Calculated properties

PET-OMAD-S (machine-learned potential) gives cubic Te (Pm-3m, cubic) (at 4 GPa) a mean atomic volume of 29 Å3/atom. Experiment gives Te (P3221) at ambient pressure a volume of 33.77 Å³/atom (diffraction).
PET-OMat-S (machine-learned potential) predicts that monoclinic hafnium molybdenum nitride (Hf3MoN2) (Cc, monoclinic) has a mean atomic volume of 14 Å3/atom.
PBEsol gives Hf3Mo3C2N4 (P-3m1) (at 5 GPa) a mean atomic volume of 11 Å3/atom.
PET-OMat-S (machine-learned potential) gives cubic ordered Zn0.5Cd0.5 (Fd-3m, cubic) a mean atomic volume of 20 Å3/atom.
MACE-MPA-0 (machine-learned potential) predicts that tetragonal calcium nickel oxide (CaNi2O4) (I41/a, tetragonal) (+3.6% biaxial strain in the (001) plane) has a mean atomic volume of 12 Å3/atom.
PBEsol gives fluorite-type CoSi2 (Fm-3m, cubic) (-3% biaxial strain in the (001) plane) a mean atomic volume of 12 Å3/atom. When unstrained CoSi2 (Fm-3m) is measured, the volume is 12.87 Å³/atom (diffraction).
PBE gives trigonal WNb2 intermetallic (P-3m1, trigonal) a mean atomic volume of 17 Å3/atom.
PBE gives tetragonal ordered Hf0.25Zr0.75S2 (I-42m, tetragonal) a mean atomic volume of 21 Å3/atom.
r2SCAN+D3(BJ)-ATM gives monoclinic ZrSi3O8 (P2/m, monoclinic) a mean atomic volume of 9 Å3/atom.
PBE gives orthorhombic RuFe intermetallic (Cmmm, orthorhombic) (at 12 GPa) a mean atomic volume of 13 Å3/atom.
GFN1-xTB (tight binding) predicts that GaAlPAs (P3m1) (+1% biaxial strain in the (0001) plane) has a mean atomic volume of 23 Å3/atom.
SevenNet-0+D3(BJ) (machine-learned potential) predicts that monoclinic AuTeI (P21/c, monoclinic) (remark: doubtful: it relaxed to a cell whose proportions differ from the given one's by over 8%) has a mean atomic volume of 30 Å3/atom. Experimentally, AuTeI (P21/c) has a volume of 32.36 Å³/atom (diffraction).
MACE-MPA-0 (machine-learned potential) predicts that monoclinic HfSiO4 (P21/c, monoclinic) has a mean atomic volume of 10 Å3/atom. In experiments on HfSiO4 (I41/amd), the volume is 10.73 Å³/atom (diffraction).
PBEsol gives trigonal InAgOS (P3m1, trigonal) (at 4 GPa) a mean atomic volume of 18 Å3/atom.
PBE+U predicts that monoclinic ZnFeS3O8 (C2, monoclinic) has a mean atomic volume of 16 Å3/atom.
rev-vdW-DF2 gives AlB4N4P (Cm) a mean atomic volume of 11 Å3/atom.
PBEsol predicts that monoclinic TlNaSb2Se4 (C2/m, monoclinic) has a mean atomic volume of 27 Å3/atom.
PET-OMat-S (machine-learned potential) predicts that tetragonal Bi2PrO4I (P4/mmm, tetragonal) (at 4 GPa) has a mean atomic volume of 19 Å3/atom. In experiments on Bi2PrO4I (P4/mmm) at ambient pressure, the volume is 18.94 Å³/atom (diffraction).
SevenNet-l3i5 (machine-learned potential) gives tetragonal ScHf3Al12 intermetallic (P4mm, tetragonal) (-1% uniaxial strain along [001]) a mean atomic volume of 17 Å3/atom.
PBE gives tetragonal strontium lead tin oxide (SrPbSn2O6) (I-42m, tetragonal) (-2% uniaxial strain along [001]) a mean atomic volume of 14 Å3/atom.
PW91 predicts that ferroelectric NbLiO3 has a mean atomic volume of 11 Å3/atom. As measured, it has a volume of 10.63 Å³/atom (293 K, diffraction).
r2SCAN predicts that BaTeF6 (Fdd2) (+2% uniaxial strain along [010]) has a mean atomic volume of 16 Å3/atom. In experiments on unstrained BaTeF6 (Fdd2), the volume is 16.11 Å³/atom (diffraction).
PBE predicts that rhombohedral ordered AgTa0.5Nb0.5O3 (R3, rhombohedral) has a mean atomic volume of 13 Å3/atom.
r2SCAN gives Ir4Cd (R-3m) (-0.75% biaxial strain in the (0001) plane) a mean atomic volume of 15 Å3/atom.